First-principles data

Within LDA, Ni (311) in Fm-3m (thickness t = 9.5 Å) is found to have an average DOS within approximately ±0.2 eV of the Fermi level of 1.808 states/eV per atom, a spin polarization near the Fermi level of -80.97 % and a max. atomic spin moment m_s of 0.755 μ_B.
Within PBEsol, a freestanding sheet of W3Se4S2 is found to have an enthalpy of formation of -0.70 eV atom⁻¹.
Within PBE, zinc-blende AlP (110) in F-43m (thickness t = 5.8 Å) is found to have a conduction band minimum below the vacuum level of 5.14 eV.
Within PET-OMat-S (machine-learned potential), neutral He in an interstitial position in CuAu-ordered InCuSe2 (32-atom host supercell, chemical potentials taken from the elemental phases) is found to have a defect formation enthalpy ΔH_f of 0.60 eV.
Within PBEsol, SnSb2Te4 in R-3m (remark: doubtful: the gap is so narrow that the bands may be crossed or inverted) is found to have a calculated min. direct gap of 0.015 eV.
Within LDA, a sheet of beta-HfNBr in R-3m (2 layers) is found to have a conduction band minimum below the vacuum level of 4.42 eV.
Within PBEsol+D3(BJ), Cu incorporated on the Mg sublattice in CdMgSSe in P3m1 (sublattice concentration 1/9) (remark: doubtful: it includes the strain energy of another functional's geometry) is found to have a substitution energy E_sub of 3.46 eV.
Within r2SCAN, the (11-20) surface of Al3NPAs in P3m1 (5.5 Å film) is found to have an ionization potential of 5.44 eV.
CsCrCl3 in C2/m was studied in r2SCAN (remark: not the ground state), where its calculated bandgap equals 0.77 eV.
Within PBEsol, rock-salt GeC (001) (thickness t = 8.7 Å) is found to have a surface energy σ of 0.84 J/m^2.
Within r2SCAN+rVV10, AlGa3In2Sb6 in Cm (remark: doubtful: it includes the strain energy of another functional's geometry) is found to have an enthalpy of formation of -0.18 eV atom⁻¹.
Within PBE, a freestanding sheet of BiSb3Se2S2Te2 is found to have an avg. NN distance r_NN of 2.809 Å, a geometric thickness (center to center of the outermost atoms) of 7.279 Å, a unit cell dimension a of 4.117 Å, a b of 7.161 Å, an average distance d_avg from Se to the 3 nearest atoms of 2.840 Å and an average distance d_avg from S to the 3 nearest atoms of 2.724 Å.
Within r2SCAN, a neutral Pt vacancy (next to 4 Ge, 4 Ni and 2 Si) in Pt2Ni2SiGe3 in Pm (32-atom cell) is found to have an average DOS within approximately ±0.4 eV of the Fermi level of 0.311 states/eV per atom.
Within CHGNet 0.3.0 (machine-learned potential), Heusler Ni2MnSn in Fm-3m is found to have a cell volume per atom of 13.7 Å3/atom. Measurements on it find a volume of 13.91 Å³/atom (diffraction).
Neutral H in an interstitial position in TiSi in Cmmm (calculated in a cell of 32 atoms) was studied in PBEsol, where its maximum host-atom displacement Δr_max equals 0.304 Å.
A freestanding sheet of H2CdO2 was studied in r2SCAN, where its conduction band minimum below the vacuum level equals 1.64 eV.
Within AM05, a freestanding sheet of TiHfTe2Se2 (remark: doubtful: it includes the strain energy of another functional's geometry) is found to have a mixing energy relative to isostructural HfTiSe4 and HfTiTe4 sheets of 14.99 meV per atom.
Within HSE06@PBE, Ge3N4 in I-43d is found to have a calculated maximum bandgap in the neighbourhood of the Fermi energy of 2.999 eV and a calculated energy gap between occupied and unoccupied states of 2.999 eV.
A neutral In-on-B antisite (site 2 of 2) in InGaB2N4 in I-4 (32-atom cell) was studied in PBEsol, where its calculated maximum bandgap in the neighbourhood of the Fermi energy equals 2.179 eV and its calculated energy gap between occupied and unoccupied states equals 2.179 eV.
A freestanding sheet of W3TaS8 was studied in SevenNet-l3i5 (machine-learned potential), where its enthalpy of formation equals -0.89 eV atom⁻¹.
Zn incorporated on the In sublattice in AlInScN3 in P3m1 (doped at 1 in 4, biaxially strained by -1.5% in the (0001) plane) was studied in PBEsol, where its unit cell dimension a equals 3.075 Å, its c equals 7.603 Å, its mean dopant-site bond length (CN = 6) equals 2.260 Å and its per-atom volume change ΔV/V_0 equals -0.793 %.
A freestanding sheet of HfSe2 was studied in HSE06+D3(BJ)-ATM, where its conduction band minimum below the vacuum level equals 4.82 eV.
SnGe3 in Cm was studied in LDA, where its average DOS within approximately ±0.4 eV of the Fermi level equals 0.081 states/eV per atom.
beta-brass (CuZn) in Pm-3m was studied in PBE+D3 (remark: doubtful: it includes the strain energy of another functional's geometry), where its enthalpy of formation equals -0.09 eV atom⁻¹. When it is measured, the formation enthalpy is -23.45 kJ/mol (β′, 298 K).
Within r2SCAN+rVV10, PbTaS2 (11-20) in P6_3/mmc (thickness t = 8.2 Å) is found to have a work function Φ of 3.97 eV.
Within PBEsol, MnSb (10-10) in P6_3/mmc (thickness t = 10.3 Å) is found to have an average DOS within approximately ±0.2 eV of the Fermi level of 0.591 states/eV per atom, a spin polarization near the Fermi level of 5.23 % and a max. atomic spin moment m_s of 3.250 μ_B.
Within optB88-vdW, a freestanding sheet of YCI in C2/m (2-layer stack) is found to have a calculated bandgap of 0.00 eV. As measured, bulk YCI (C2/m) has a band gap of 0 eV (a metal, no gap).
Within PBEsol, Pt3IrSi4 in Cm is found to have an average DOS within approximately ±0.4 eV of the Fermi level of 0.222 states/eV per atom.
MoW in C2/m was studied in r2SCAN, where its shortest nearest-neighbor distance equals 2.730 Å.
Within r2SCAN, Rb2ClBr (110) in P4/mmm (thickness t = 5.8 Å) is found to have an ionization potential of 5.71 eV.
Al3SbP2 in Cc was studied in PBEsol (remark: doubtful: it includes the strain energy of another functional's geometry), where its enthalpy of formation equals -0.39 eV atom⁻¹.
NbSiC2 (10-10) in P6_3mc (thickness t = 8.2 Å) was studied in PBEsol, where its calculated bandgap equals 0.00 eV.